| Compound | Symmetry | Case | Functional | Remark | Result | experiment |
|---|---|---|---|---|---|---|
| rhombohedral B4C | R-3m | - | r2SCANh | - | ΔE$_f$ -0.05 eV per atom | formation enthalpy -71.1 kJ/mol, or -0.147 eV/atom (298.15 K) |
| full-Heusler Ni$_2$TiSn | - | - | HSE06+D3 | - | net magnetization 0.00 μB/atom | - |
| cubic CeIn$_3$ | Pm$\bar{3}$m, no. 221 | - | SCAN | - | volume 25.6 Å^3/atom | volume 25.80 Å³/atom (diffraction) |
| tetragonal KAg$_2$PS$_4$ | I$\bar{4}$2m, no. 121 | on the r2SCAN structure | TASK | - | calculated smallest valence-to-conduction band separation at the same k-point 2.65 eV | - |
| cubic AlN | F$\bar{4}$3m, no. 216 | - | optB86b-vdW | - | TO(Γ) frequency 649 1/cm | zone-centre TO phonon 655 cm⁻¹ (zincblende) |
| CaCl2-type CaBr$_2$ | Pnnm, no. 58 | - | DFT-r2SCAN | - | cohesive energy per atom 3.89 eV per atom | cohesive energy 257.3 kcal/mol, or 3.719 eV per atom |
| orthorhombic GeSe | - | on the r2SCAN+rVV10 structure | DFT-HSE06 | - | calculated smallest valence-to-conduction band separation at the same k-point 1.36 eV | smallest direct gap 1.15 eV (single crystal, room-temperature absorption) |
| monoclinic NbS$_2$Cl$_2$ | C2/m, no. 12 | on the r2SCAN+rVV10 structure | PBE0 | it relaxed far from the starting structure | calculated E$_{gap}$ 3.14 eV | band gap 1.89 eV (single crystal, 298 K, indirect, optical absorption) |
| Th3P4-type La$_3$S$_4$ | - | - | BLYP | - | volume 25.5 Å^3/atom | volume 23.76 Å³/atom (diffraction) |
| tetragonal Ni$_2$B | I4/mcm, no. 140 | - | r2SCAN-L | - | a 4.959 angstrom; c-axis lattice parameter 4.250 angstrom | a = 4.99, c = 4.244 Å (CuAl2 type) |
| gamma'-MoC | P63/mmc | - | RPBE | - | bulk elastic modulus 323 GPa | - |
| cubic CrN | - | on the r2SCAN structure | HISS | - | calculated smallest valence-to-conduction band separation at the same k-point 2.55 eV | - |
| B1 ZrC | - | - | PBE0 | - | bulk elastic modulus 239 GPa | bulk modulus 223.1 GPa |
| sylvite (KCl) | - | - | rev-vdW-DF2 | - | shear modulus (isotropic average) 10.5 GPa; aggregate Young's modulus 26.7 GPa; isotropic Poisson's ratio 0.269; elastic stiffness c11 47.8 GPa; elastic stiffness c12 5.0 GPa; elastic stiffness c13 5.0 GPa | shear modulus 9.44 GPa (rock salt, 295 K, Hill average from single-crystal elastic constants, ultrasonic pulse), Young's modulus 24.1 GPa, Poisson's ratio 0.278 (NaCl structure, polycrystal, 298 K, Voigt-Reuss-Hill average of single-crystal constants, from single-crystal elastic constants), C11 40.78 GPa (NaCl structure, single crystal, 298 K, adiabatic, ultrasonic), C12 6.6 GPa (300 K) |
| tetragonal TmPO$_4$ | I4$_1$/amd, no. 141 | - | DFT-HSE06 | - | shear modulus (isotropic average) 73.5 GPa; aggregate Young's modulus 191 GPa; isotropic Poisson's ratio 0.296; elastic stiffness c11 287 GPa; elastic stiffness c12 31.9 GPa; elastic stiffness c13 104 GPa | Young's modulus 162 GPa (polycrystal, 98% dense), Poisson's ratio 0.303 (polycrystal, 98% dense) |
| orthorhombic Be$_4$Si$_2$O$_7$(OH)$_2$ | Cmc2$_1$, no. 36 | - | B3LYP | - | a 8.767 angstrom; cell parameter along the b axis 15.456 angstrom; c-axis lattice parameter 4.605 angstrom | a = 8.713, b = 15.268, c = 4.568 Å (diffraction, on the paper's own axes) |
| fluorite-type LuH2 | Fm-3m | - | DFT-PBEsol | - | longitudinal acoustic velocity (v$_L$) 4.33 km s⁻¹; transverse sound velocity 2.53 km s⁻¹; Debye temperature 382 K | Debye temperature 361 K |
| weissbergite (TlSbS$_2$) | - | - | revPBE | - | ΔE$_f$ -0.34 eV per atom | - |
| 3R-ZrCl$_2$ | - | - | LAK | - | a 3.445 angstrom; c-axis lattice parameter 19.692 angstrom | a = 3.38 Å (3-layer polytype) |
| rhombohedral CdCl$_2$ | R$\bar{3}$m, no. 166 | - | r2SCANh | - | volume 26.3 Å^3/atom | volume 24.94 Å³/atom (diffraction) |
| rocksalt CaO | - | - | rVV10 | - | bulk elastic modulus 112 GPa | bulk modulus 113 GPa (lime, 298 K) |
| rocksalt LiCl | Fm$\bar{3}$m, no. 225 | - | vdW-DF-cx | - | bulk elastic modulus 34 GPa | bulk modulus 29.68 GPa (298 K, isothermal) |
| tetragonal TbVO$_4$ | I4$_1$/amd, no. 141 | - | BLYP | - | ΔE$_f$ -3.20 eV per atom | - |
| tetragonal Tl$_6$SI$_4$ | P4/mnc, no. 128 | - | AM05 | - | volume 38.9 Å^3/atom | volume 36.69 Å³/atom (293 K, diffraction) |